Calculated properties

Within LDA, the (110) face of stishovite (O2Si) (5.9 Å slab) is found to have a calculated band gap of 4.2 eV. As measured, bulk O2Si (P42/mnm) has an optical gap of 8.75 eV (single crystal, 290 K, optical absorption threshold). Within PBE, the (11-20) surface of Cd2ZnTe3 in P3m1 (4.6 Å film) is found to have a calculated band gap of 2.0 eV. Within WC, LiAg3 in I4/mmm is found to have a calculated band gap of 0.0 eV. rhombohedral NaSbTe2 (11-20) in No. 166 (8.7 Å slab) was studied in LDA, where its calculated band gap equals 0.8 eV. Experiment gives bulk NaSbTe2 (alloy, Fm-3m) a band gap of 0.47 eV. The (0001) surface of beta-Ge3N4 in P63/m (6.2 Å film) was studied in PBEsol, where its calculated band gap equals 1.2 eV. Within LDA, tetragonal FeMnV2 (110) in No. 123 (4.0 Å slab) is found to have a calculated band gap of 0.0 eV. monoclinic AlGa5P6 in No. 8 was studied in HSE06@PBE, where its calculated band gap equals 2.2 eV. Within PBE0@PBE, the (100) surface of IrSbS in Pmn21 (3.8 Å film) is found to have a calculated band gap of 1.4 eV. Within WC, rhombohedral GeMgO6Ti2 in No. 146 is found to have a calculated band gap of 1.6 eV. Within HSE06, cubic Si5Sn3 in No. 215 is found to have a calculated band gap of 0.9 eV. rhombohedral Cd2S3Te2Zn3 (11-20) in No. 160 (8.2 Å slab) was studied in PBE+D3, where its calculated band gap equals 1.6 eV. hexagonal Na3Sb (0001) (14.3 Å slab) was studied in SCAN, where its calculated band gap equals 1.0 eV. In the lab, Na3Sb (hexagonal, Na3As type, P63/mmc) shows a band gap of 1.1 eV (n-type). TlGaS2 in P3m1 was studied in LDA (remark: doubtful: the gap is so narrow that the bands may be crossed or inverted), where its calculated band gap equals 0.1 eV. Experiment gives TlGaS2 (monoclinic layered, C2/c) a band gap of 2.46 eV (300 K). Within r2SCAN, orthorhombic BrHOPb (100) in No. 62 (7.3 Å slab) is found to have a calculated band gap of 3.3 eV. Within PBE+D3(BJ), an isolated sheet of orthorhombic S3SeW2 in No. 31 (1L) is found to have a calculated band gap of 1.8 eV. Within PBEsol+D3, Cu2O in Pn-3m is found to have a calculated band gap of 0.5 eV. As measured, Cu2O (Pn-3m) has a band gap of 2.1 eV (direct). MgZn3Si4N8 in R-3m was studied in PBE, where its calculated band gap equals 2.2 eV. Within HSEsol, the (110) surface of CuTlSe2 in I-42d (6.2 Å film) is found to have a calculated band gap of 0.9 eV. Within PBE, the (111) surface of Pd in Fm-3m (8.9 Å film) is found to have a calculated band gap of 0.0 eV. As measured, bulk Pd (Fm-3m) has a band gap of 0 eV (a metal, no gap). orthorhombic GeO4Sn in No. 47 was studied in HSEsol, where its calculated band gap equals 2.4 eV. Within LAK, rhombohedral B2NP in No. 160 is found to have a calculated band gap of 0.8 eV. Within r2SCAN, ZrRu2 in P63/mmc is found to have a calculated band gap of 0.0 eV. Measurements on ZrRu2 (P63/mmc) find a band gap of 0 eV (C14, a metal, no gap). An isolated sheet of Ge2HSn2 was studied in rVV10, where its calculated band gap equals 0.0 eV. monoclinic HfO4Zr (010) in No. 11 (7.1 Å slab) was studied in HSE06, where its calculated band gap equals 5.1 eV.